PET-OMat-S (machine-learned potential) gives Y4Ga2N (I4/mmm) a volume of 23.4 Å³/atom.

HSE predicts that K2Pt (Fm-3m) has a volume of 37.5 Å³/atom.

HSE predicts that FeSi4As3P (P1) has a volume of 17.2 Å³/atom.

GGA-PBEsol predicts that La4PtNiPd2 (Pmm2) has a volume of 23.8 Å³/atom.

PET-OMAD-S (machine-learned potential) predicts that Y3CuZn2 (P4/mmm) has a volume of 21.3 Å³/atom.

HSE06+D3 predicts that Ta2NbVS10 (Pm) has a volume of 28.0 Å³/atom.

r²SCAN gives AcTlSe2 (R-3m) a volume of 34.6 Å³/atom.

PET-OMAD-S (machine-learned potential) predicts that Cs2BaCdHgS4 (Cm) has a volume of 31.0 Å³/atom.

GGA-PBEsol gives LaCrF6 (Fm-3m) a volume of 18.7 Å³/atom.

In the lab, MgTe (P63mc) shows a volume of 33.00 Å³/atom (diffraction). SCAN predicts that MgTe (Fm-3m) has a volume of 26.2 Å³/atom.

HSE06+D3 gives ordered MoSSe0.5Te0.5 (Cm) a volume of 20.3 Å³/atom.

HSE gives PdCoSb4 (P21/c) a volume of 21.2 Å³/atom.

r²SCAN gives ordered ZnS0.4Se0.2Te0.4 (I-4m2) a volume of 23.6 Å³/atom.

BEEF-vdW predicts that Cd2Pb2PAs3 (C2) has a volume of 31.1 Å³/atom.

PET-OMat-S (machine-learned potential) predicts that ZrMoGe (Pnma) has a volume of 17.6 Å³/atom.

GGA-PBEsol predicts that Nb2PtAl3 (R-3m) has a volume of 15.5 Å³/atom.

r²SCAN predicts that Pt4Zn2SiGe (Pm) has a volume of 16.3 Å³/atom.

HSE predicts that ordered Sr1.5Ca0.5PtCuAl4 (Cm) has a volume of 21.5 Å³/atom.

r²SCAN predicts that HfPdNi (I4mm) has a volume of 15.3 Å³/atom.

rVV10 gives In2ZrSe3 (P2_1/m) a volume of 28.3 Å³/atom.

EAM (force field) gives Fe2Co4Ni3Pd (P1) a volume of 11.6 Å³/atom.

SevenNet-l3i5 (machine-learned potential) gives Cs2ReFBr5 (I4mm) (remark: not the ground state) a volume of 36.6 Å³/atom.

GGA-PBEsol predicts that Sr2Ir2CuSi3 (Amm2) has a volume of 18.5 Å³/atom.

GGA-PBEsol gives Ag12AlGa5 (P-62m) a volume of 16.2 Å³/atom.

HSE gives Ta3AgAu (I4mm) a volume of 17.6 Å³/atom.

HSE12s predicts that Sr2TiMoO6 (P4/mmm) (remark: doubtful: a missing or small moment may come from starting with too little spin, or none) has a volume of 11.9 Å³/atom.

MACE-MPA-0 (machine-learned potential) gives Nb5Mo4Cu (P4/mmm) a volume of 16.6 Å³/atom.

GGA-PBEsol predicts that Mn3Fe2Ge3 (P6_3/mcm) has a volume of 12.7 Å³/atom.

GGA-PBEsol predicts that Cu3AgGe2S6 (P1) has a volume of 18.9 Å³/atom.

GGA-PBEsol predicts that ScVSb (Pnma) has a volume of 18.9 Å³/atom.

r²SCAN predicts that SrAgCu (I-4m2) has a volume of 24.6 Å³/atom.

In experiments on MoP (P-6m2), the volume is 14.35 Å³/atom (diffraction). GGA-PBEsol predicts that MoP (Pnma) has a volume of 14.2 Å³/atom.